Calculations on YSc$_{3}$AlN$_{5}$ (Cm, monoclinic) with PET-OMAD-S (machine-learned potential) yield a ΔE$_{f}$ of -1.79 eV per atom.
With r²SCAN+D3(BJ), we obtain for Zn$_{7}$HgSe$_{6}$Te$_{2}$ (Amm2, orthorhombic) (remark: doubtful: it includes the strain energy of another functional's geometry) a ΔE$_{f}$ of -0.67 eV per atom.
With DFT-PBEsol, we obtain for PdCdIn8 (C222) a ΔE$_{f}$ of -0.08 eV per atom.
Calculations on Sn$_{3}$SSe$_{5}$ (P3m1, trigonal) with rev-vdW-DF2 yield a ΔE$_{f}$ of -0.36 eV per atom.
With PW91, we obtain for ScInN$_{2}$ (R$\bar{3}$m, rhombohedral) a ΔE$_{f}$ of -1.01 eV per atom.
With DFT-r2SCAN, we obtain for AlB2-type zirconium diboride a ΔE$_{f}$ of -1.07 eV per atom. In the lab, it shows a formation enthalpy of -279 kJ/mol (298 K, calorimetry).
Calculations on 2H-SiGe with DFT-PBEsol yield a ΔE$_{f}$ of 0.04 eV per atom.
With DFT-PBE, we obtain for Al$_{8}$P$_{2}$As$_{3}$Sb$_{3}$ (P3m1, trigonal) a ΔE$_{f}$ of -0.34 eV per atom.
Calculations on HfZr$_{3}$O$_{8}$ (Pmm2, orthorhombic) with PW91 (remark: doubtful: it includes the strain energy of another functional's geometry) yield a ΔE$_{f}$ of -3.41 eV per atom.
Calculations on ZrNb$_{3}$O$_{8}$ (C222, orthorhombic) with DFT-PBEsol yield a ΔE$_{f}$ of -2.78 eV per atom.
With DFT-PBEsol, we obtain for RuIr$_{2}$NbO$_{8}$ (Imm2, orthorhombic) a ΔE$_{f}$ of -1.41 eV per atom.
Calculations on AuReO$_{4}$ (I4$_{1}$/a, tetragonal) with DFT-r2SCAN (remark: doubtful: it relaxed to a cell whose proportions differ from the given one's by over 8%) yield a ΔE$_{f}$ of -1.11 eV per atom.
With DFT-PBE, we obtain for IrCo$_{3}$ (P$\bar{6}$m2, hexagonal) a ΔE$_{f}$ of 0.06 eV per atom.
Calculations on B$_{2}$NP (P$\bar{6}$m2, hexagonal) with rev-vdW-DF2 yield a ΔE$_{f}$ of 0.11 eV per atom.
With DFT-PBE, we obtain for Ni2CuAg (Amm2) (remark: doubtful: it includes the strain energy of another functional's geometry) a ΔE$_{f}$ of 0.24 eV per atom.
With PET-OMAD-S (machine-learned potential), we obtain for CdIn (P$\bar{6}$m2, hexagonal) a ΔE$_{f}$ of 0.04 eV per atom.
With DFT (LDA), we obtain for Mg4Bi2Se (P4/mmm) a ΔE$_{f}$ of -0.26 eV per atom.
Calculations on LaBi$_{2}$AlO$_{6}$ (R3, rhombohedral) with MACE-MPA-0 (machine-learned potential) yield a ΔE$_{f}$ of -2.26 eV per atom.
Calculations on Cs2PbSnCl6 (P4/mmm) with PET-MAD-S 1.6 (machine-learned potential) yield a ΔE$_{f}$ of -1.72 eV per atom.
Calculations on Ba2ZrSnO6 (P4/mmm) with DFT-r2SCAN yield a ΔE$_{f}$ of -3.09 eV per atom.
Calculations on Ni$_{2}$InAl (P4/mmm, tetragonal) with DFT (LDA) yield a ΔE$_{f}$ of -0.33 eV per atom.
With DFT-PBEsol, we obtain for AuFeTe$_{2}$ (Cm, monoclinic) a ΔE$_{f}$ of 0.16 eV per atom.
Calculations on HfZr$_{2}$TiO$_{8}$ (I$\bar{4}$2m, tetragonal) with MACE-MPA-0 (machine-learned potential) yield a ΔE$_{f}$ of -3.47 eV per atom.
With DFT-PBE, we obtain for potassium tetrafluoroindate (I4/mcm, tetragonal) a ΔE$_{f}$ of -2.60 eV per atom.